First-principles data

compound; space group; case; method; remark; result; measured
HfLaNO2; Pmma; -; PBEsol; -; mean atomic volume 13.8 Å^3/atom; -
SnGaFe; Pmmm; -; MACE-MPA-0 (machine-learned potential); not the ground state; lowest ω_opt(Γ) (< 0 if imaginary) 83.38 1/cm; -
TaBi2SbO8; P2/c; -; SCAN+rVV10; -; CBM effective mass 1.02 m_e; -
C10H14O4Pd; P-1; -; CAM-B3LYP; -; calculated Eg^dir 6.962 eV; -
CdMgSi2As4; I-4; -; MACE-MPA-0 (machine-learned potential); -; mean atomic volume 24.4 Å^3/atom; -
GaB5N3Sb3; Cm; -; HSE06; -; calculated band-gap energy 0.00 eV; -
Al5InP2Sb4; Cm; -; evGW@r²SCAN; -; calculated band-gap energy 1.17 eV; -
hematophanite (Fe3Pb4O8Cl); -; at 3 GPa; r2SCAN; -; "D(E) averaged from about 0.4 eV below to about 0.4 eV above EF 0.172 states/eV per atom; near-EF spin polarization -62.20 %; largest single-site spin moment (m_max) 4.087 μB"; Fe3Pb4O8Cl (P4/mmm) at ambient pressure: ordered moment 3.94 μB (for Fe, 10 K, neutron powder diffraction)
Zn2CdMgTe4; P3m1; -; PET-OMat-S (machine-learned potential); -; "elastic constant C44 13.07 GPa; νH 0.316; isotropic aggregate VP 3.421 km/s; transverse wave speed cT in a polycrystalline solid 1.774 km/s; elastic-constant Debye temperature TD 185.3 K"; -
Cu4Mg4CaSr; P-1; -; PET-OMat-S (machine-learned potential); -; E_form -0.10 eV per atom; -
SrIn2O4; Ama2; +0.75% biaxial strain in the (001) plane; PBEsol; -; mean atomic volume 17.5 Å^3/atom; unstrained SrIn2O4 (Pnma): volume 13.10 Å³/atom (diffraction)
Zn4Mg4S7Se; P3m1; +3% biaxial strain in the (10-10) plane, other dimensions held; DD-RSH-CAM; -; calculated Eg^dir 3.377 eV; -
PtNi3Pd8; P1; -1.6% uniaxial strain along [100]; PBEsol; -; magnetization M 0.46 μ_B/atom; -
Mo2NbTiS8; P-6m2; -; r²SCAN+D3(BJ); -; D(E) averaged from about 0.4 eV below to about 0.4 eV above EF 0.309 states/eV per atom; -
ZnGa2Se4 (zinc selenogallate); Fd-3m; -4.5% uniaxial strain along [110], other dimensions held; HSE06; -; "mean NN distance 2.465 Å; minimum first-shell coordination distance d_min of Ga 2.536 Å; longest Ga–neighbour distance in the first coordination sphere 2.578 Å"; -
Zr3Sr4O10; I4/mmm; +3% uniaxial strain along [100], other dimensions held; SCAN; -; calculated Eg^dir 3.945 eV; -